When Ta4CrW3N4 in I4mm, No. 107 is calculated with MACE-MPA-0 (machine-learned potential), the volume is 12.1 Å³ per atom.
We ran PET-OMAD-S (machine-learned potential) on Ca4IrCu in C2/c, No. 15 and found that its volume is 26.9 Å³ per atom.
When NaLiMgCoF6 in R3, No. 146 is calculated with r2SCAN, the volume is 11.0 Å³ per atom.
We ran rVV10 on PtTeSe2S2 in P1, No. 1 and found that its volume is 23.6 Å³ per atom.
When NaAlPb2O6 in R3, No. 146 is calculated with SevenNet-0 (machine-learned potential), the volume is 12.8 Å³ per atom.
We ran r2SCAN on Hf3Ru2Ni in P4/mmm, No. 123 and found that its volume is 16.5 Å³ per atom.
We ran SG4 on Pd5Zn in C2/m, No. 12 and found that its volume is 14.3 Å³ per atom.
We ran MACE-MPA-0 (machine-learned potential) on Cd2Zn2S3Te in P3m1 and found that its volume is 25.6 Å³ per atom.
We ran PBEsol on Cs2AgCl in Cmcm, No. 63 and found that its volume is 42.4 Å³ per atom.
When Nb3S in Pm-3n, No. 223 is calculated with PBEsol, the volume is 15.6 Å³ per atom.
We ran PET-OMAD-S (machine-learned potential) on HfTa4C4 in I4/m, No. 87 and found that its volume is 12.3 Å³ per atom.
We ran r2SCAN on In4Ag7AuBi2Sb2 in Cm, No. 8 and found that its volume is 22.7 Å³ per atom.
We ran HSE06 on Rb2K4SbBi in Amm2 and found that its volume is 47.0 Å³ per atom.
When GdScO3 in P21/m, No. 11 is calculated with r2SCAN, the volume is 14.0 Å³ per atom. In the lab, GdScO3 (Pnma) shows a volume of 12.47 Å³/atom (diffraction).
We ran r2SCAN on Ti2N2O in Cmc21, No. 36 and found that its volume is 16.4 Å³ per atom.
We ran HSE06 on PbSn4S5 in I4, No. 79 and found that its volume is 25.3 Å³ per atom.
When TiCo4Au in F-43m, No. 216 is calculated with SevenNet-0 (machine-learned potential), the volume is 12.9 Å³ per atom.
We ran MACE-MPA-0 (machine-learned potential) on Ti2Ru6C in Fm-3m, No. 225 and found that its volume is 13.5 Å³ per atom.
When Ag4Zn2Ga5 in C2/m, No. 12 is calculated with r2SCAN, the volume is 16.7 Å³ per atom.
We ran PBEsol on IrSn2Pb2 in Pnc2 and found that its volume is 24.3 Å³ per atom.
We ran PBEsol on Pb2Sn2S3Se in R-3m, No. 166 and found that its volume is 25.3 Å³ per atom.
We ran HSE06 on ordered Al0.25Ga0.75O in C2, No. 5 and found that its volume is 13.3 Å³ per atom.
When YZr4N4 in I4/m, No. 87 is calculated with r2SCAN, the volume is 14.0 Å³ per atom.
We ran PET-OMat-S (machine-learned potential) on Ni8Au3 in C2/m, No. 12 and found that its volume is 12.7 Å³ per atom.
We ran PBEsol on Pd5Cu4 in I4/mmm, No. 139 and found that its volume is 13.2 Å³ per atom.
When Sn2GePb in C2/m, No. 12 is calculated with r2SCAN, the volume is 33.3 Å³ per atom.
We ran r2SCAN on SrPtSbAs in Amm2, No. 38 and found that its volume is 24.5 Å³ per atom.
When La2YAlO6 in P21/c, No. 14 is calculated with PBEsol, the volume is 12.9 Å³ per atom.
When ZrH2S2 in C2/m, No. 12 is calculated with r2SCAN+D3(BJ) (remark: doubtful), the volume is 19.4 Å³ per atom.
We ran PBEsol on Ru5PdGa6 in Immm, No. 71 and found that its volume is 13.5 Å³ per atom.
We ran rev-vdW-DF2 on Al2Te2S3 in C2/m and found that its volume is 25.6 Å³ per atom.
When UHg2 in P6/mmm is calculated with MACE-MPA-0 (machine-learned potential), the volume is 23.1 Å³ per atom. In experiments on UHg2 (P6/mmm), the volume is 23.00 Å³/atom (diffraction).